Simulation summary

crystal; space group; system; method; remark; result; measured
HfZr2PtS8; C2/m; -; PBEsol; -; "ρ_calc 5.278 g/cm^3; nearest-neighbor distance averaged over all atoms 2.468 Å; a-axis lattice constant 11.95 Å; b-axis lattice constant 7.277 Å; c 7.009 Å; lattice angle β of the conventional cell 123.0 deg"; -
ScFBrI; R3m; -; SevenNet-l3i5+D3(BJ) (machine-learned potential); -; highest Γ-point phonon frequency of the simulation cell 313.2 cm⁻¹; -
tungsten trioxide; P4/nmm; +4.5% shear strain between [001] and [110]; r²SCAN; -; "E(ε) − E(0) 5.356 meV per atom; shear stress 2.737 GPa"; -
GeBi2Te4; R-3m; -; SCAN+rVV10; -; volume 32 Å³/atom; volume 29.61 Å³/atom (diffraction)
copper germanide; Pm-3m; -; LDA; -; "N(E) within ~0.2 eV of E_F 0.306 states/eV per atom; average Fermi velocity 9.953 10⁵ m/s; Voigt–Reuss–Hill shear modulus 52.30 GPa; VRH-averaged elastic modulus E 141.7 GPa; single-crystal elastic constant C11 216.3 GPa; single-crystal elastic constant C12 135.6 GPa"; -
Na2SnAs2; P-3m1; -; PET-OMat-S (machine-learned potential); -; "single-crystal elastic constant C44 20.63 GPa; Poisson's ratio (Hill) 0.390"; -
W2Nb2S4TeSe3; Pm; -; LDA; doubtful: it includes the strain energy of another functional's geometry; ΔH_mix relative to WNbS2Se2 (R3m) and WNbS2Te2 (R3m) -3.960 meV per atom; -
Sr3PbS4; Pm-3m; -; HSE06; doubtful: it includes the strain energy of another functional's geometry; ΔH_mix relative to PbS (Fm-3m) and SrS (Fm-3m) -16.14 meV per atom; -
BaSr3Cl4I4; I4mm; -; r²SCAN; -; volume 37 Å³/atom; -
Si3C; R3m; -; GFN1-xTB (tight binding); -; volume 16 Å³/atom; -
Co2Sn3Pb; Fmm2; at 8 GPa; HISS+SOC; -; volume 17 Å³/atom; -
In2TaNbO8; P2; -; HSE06; -; "longitudinal sound speed in the polycrystalline material 6.300 km s⁻¹; polycrystalline transverse sound velocity 3.192 km s⁻¹; elastic Debye temperature θ_D 464.8 K"; -
CaScTaIr2; I-4m2; -; WC; -; N(E) within ~0.2 eV of E_F 0.707 states/eV per atom; -
Rh3As2; P-3m1; -; HSE06; without LO-TO splitting; top zone-centre optical mode 247 cm⁻¹; -
YAsTe; P4/nmm; at 4.5 GPa; rev-vdW-DF2; -; N(E) within ~0.2 eV of E_F 0.341 states/eV per atom; -
NbVNi4; Cmmm; -; HSE06; -; volume 12 Å³/atom; -
MgCdGe2P4; I-4; -; PET-OMat-S+D3(BJ) (machine-learned potential); -; "single-crystal elastic constant C44 46.74 GPa; Poisson's ratio (Hill) 0.292; longitudinal sound speed in the polycrystalline material 5.504 km s⁻¹; polycrystalline transverse sound velocity 2.985 km s⁻¹; elastic Debye temperature θ_D 354.1 K"; -
TaCu3; P4/mmm; on the lattice of FeCu3; PBEsol; -; "nearest-neighbor distance averaged over all atoms 2.497 Å; average nearest-neighbor distance at the 12-coordinate Ta site 2.532 Å"; -
Sr4ZnAu; P4/mmm; -; HSE06; doubtful: it includes the strain energy of another functional's geometry; E_form -0.2 eV per atom; -
Y2SeH4; R-3m; on the lattice of Y2SH4; r²SCAN; -; "lowest ω_opt(Γ) (< 0 if imaginary) 121.0 cm⁻¹; orientationally averaged electronic relative permittivity ε_r,∞ 7.478; zero-frequency electronic refractive index (directional average) 2.735"; -
Sc2SiTe; R-3m; -; AM05; without LO-TO splitting; top zone-centre optical mode 320 cm⁻¹; -
FrOsF6; R-3m; -1% biaxial strain in the (10-10) plane; r²SCAN; -; lowest ω_opt(Γ) (< 0 if imaginary) -37.06 cm⁻¹; -
Li2Ga2SSe3; C2; -; SevenNet-0 (machine-learned potential); -; bulk elastic modulus 33 GPa; -
BaAsPN4; Cc; -; PBEsol; -; "orientationally averaged effective hole mass (harmonic average) 3.013 mₑ; Voigt–Reuss–Hill shear modulus 57.49 GPa; VRH-averaged elastic modulus E 145.2 GPa; Poisson's ratio (Hill) 0.262; longitudinal sound speed in the polycrystalline material 5.979 km s⁻¹"; -
ZrAuIn; P63mc; -; HSE06; doubtful: it includes the strain energy of another functional's geometry; E − E(F-43m) 55.21 meV per atom; -
Mg2PtRhCu4; I4/mmm; -; MS-B86bl; -; volume 13 Å³/atom; -
ScCu2GaO4; P-3m1; -; mBJ; -; computed band gap 1.4 eV; -
Ta3VSn4; Amm2; -; r²SCAN; -; E_form 0.1 eV per atom; -
Mg3BeC8; Immm; -; r²SCAN+rVV10; -; computed band gap 2.6 eV; -
LaY2In3; P4/mmm; -; PET-OMat-S (machine-learned potential); -; "single-crystal elastic constant C44 43.30 GPa; Poisson's ratio (Hill) 0.354"; -
MgTiCu4; Cmmm; -; PET-OMAD-S (machine-learned potential); -; bulk elastic modulus 119 GPa; -
YSi2TaO8; I-4m2; -; GW (G0W0 from r²SCAN); -; computed minimum vertical band gap 5.694 eV; -